Calculated properties

CdAl2SnSb4 (Cm); PBEsol; bulk modulus B0: 47 GPa
Ga3Al2P3As2 (Cm); PET-MAD-S 1.6 (machine-learned potential); bulk modulus B0: 73 GPa
Sc4O3S3 (R32); PBE; bulk modulus B0: 115 GPa
AlGaIn2O6 (R3); PBE; bulk modulus B0: 161 GPa
LiZrNbCu (Pmm2); MACE-MPA-0 (machine-learned potential); bulk modulus B0: 87 GPa
Mg4Sn3SiN8 (P3m1); PBE; bulk modulus B0: 121 GPa
Y2O3 (yttrium oxide) (R-3c); MACE-MPA-0+D3(BJ) (machine-learned potential); bulk modulus B0: 138 GPa; vs expt.: Y2O3 (Ia-3): bulk modulus 148.9 GPa (polycrystal, 99.7% dense, ultrasonic)
WMo3S6Se2 (Pm); PET-OMat-S+D3(BJ) (machine-learned potential); bulk modulus B0: 56 GPa
ZnZrO3 (zinc zirconate) (C2/m); rigid-ion Morse (force field); bulk modulus B0: 165 GPa
Sn3PbSeS3 (P4/mmm); PBEsol; bulk modulus B0: 61 GPa
Ag2InGaTe4 (I-4); r²SCAN; bulk modulus B0: 44 GPa
HgZn2Se3 (Imm2); PET-OMAD-S (machine-learned potential); bulk modulus B0: 58 GPa
Ga4As3P (P-43m); PBE; bulk modulus B0: 65 GPa
cubic strontium titanate; r²SCAN; bulk modulus B0: 189 GPa; vs expt.: bulk modulus 174.2 GPa (cubic perovskite, calculated from measured elastic constants)
Mg4GeSiO8 (P3m1); MACE-MPA-0 (machine-learned potential); bulk modulus B0: 107 GPa
Cu6In3AlGa2O12 (P-31m); MACE-MPA-0 (machine-learned potential); bulk modulus B0: 129 GPa
Hf2ZrTi4N7 (I4mm); PET-OMat-S (machine-learned potential); bulk modulus B0: 247 GPa
Ti2HfCN2 (Immm); PET-MAD-S 1.6 (machine-learned potential); bulk modulus B0: 245 GPa
Zn6SSe5 (Cm); Stillinger-Weber (force field); bulk modulus B0: 70 GPa
TaSiC2 (P3m1); PET-OMat-S (machine-learned potential); bulk modulus B0: 189 GPa
CdHg2STe2 (P3m1); Stillinger-Weber (force field); bulk modulus B0: 47 GPa
Sn3Ge3Se2STe3 (Cm); PBEsol; bulk modulus B0: 43 GPa
rock-salt zirconium nitride; r²SCAN; bulk modulus B0: 264 GPa; vs expt.: bulk modulus 248 GPa
MgCdZn2Sn2O8 (C2/m); SevenNet-l3i5 (machine-learned potential); bulk modulus B0: 135 GPa
Si5Ge3 (P-43m); GFN1-xTB (tight binding); bulk modulus B0: 79 GPa
Ca4Hf3SnO12 (P-1); SevenNet-l3i5+D3(BJ) (machine-learned potential); bulk modulus B0: 160 GPa
SnSb2Se2Te2 (R3m); LDA; bulk modulus B0: 44 GPa
Na3LiTa4O12 (R32); SevenNet-0 (machine-learned potential); bulk modulus B0: 130 GPa
VW2CN2 (Amm2); PET-OMat-S (machine-learned potential); bulk modulus B0: 349 GPa
Mg3ZnSi4O12 (C2); rigid-ion Morse (force field); bulk modulus B0: 97 GPa
Ga3Al3P2As4 (Cm); PBE; bulk modulus B0: 69 GPa
Ti6C5N (C2/m); PET-OMAD-S (machine-learned potential); bulk modulus B0: 269 GPa